With vdW-DF-cx, we obtain for monoclinic ZrGe3O8 (P2/m, no. 10) a hole conductivity effective mass (directional harmonic mean) of 1.578 m_0.

Calculations on monoclinic InAl3PAs3 (Pm, no. 6) with PBEsol yield a lattice parameter a of 6.633 angstrom, a cell length b of 4.038 angstrom, a c lattice constant of 6.999 angstrom, a calculated density of 4.000 g/cm³, a ⟨dNN⟩ of 2.443 angstrom and a lattice angle β of the conventional cell of 90.08 °.

With PBEsol, we obtain for rhombohedral CuAlCr2S6 (R3, no. 146) a calculated density of 3.898 g/cm³, a ⟨dNN⟩ of 2.319 angstrom, a lattice parameter a of 5.847 angstrom, a c lattice constant of 16.70 angstrom and a S-site bond length averaged over the 3 nearest neighbours of 2.356 angstrom.

With PBEsol, we obtain for orthorhombic MnIr3 (Cmcm, no. 63) (-1% equibiaxial strain in (001)) a longest center-to-vertex distance in the Ir coordination polyhedron of 2.704 angstrom and a (001) out-of-plane strain of 0.610 %.

Experimentally, Ca4P2O (I4/mmm) has a = 4.497 Å. With PBE, we obtain for Ca4P2O (I4/mmm) a calculated density of 2.574 g/cm³, a ⟨dNN⟩ of 2.536 angstrom, a lattice parameter a of 4.512 angstrom, a c lattice constant of 15.10 angstrom and a P-site bond length averaged over the 9 nearest neighbours of 3.116 angstrom.

Calculations on tetragonal WMoO6 (P4/mmm, no. 123) with PET-OMat-S (machine-learned potential) yield a Hill shear modulus of 127.5 GPa, a VRH-averaged elastic modulus E of 317.0 GPa, an elastic modulus C11 of 561.8 GPa, an elastic modulus C12 of 29.40 GPa, an elastic modulus C13 of 28.07 GPa and an elastic modulus C33 of 561.4 GPa.

With r2SCAN+rVV10, we obtain for hexagonal SnMoS4 (P-6m2, no. 187) (-2.4% equibiaxial strain in (0001)) a computed lowest direct bandgap of 1.414 eV.

Experiment gives RuSi (P213) a band gap of 0.31 eV (activated resistivity). With AM05, we obtain for B20 RuSi a computed band-gap energy of 0.23 eV.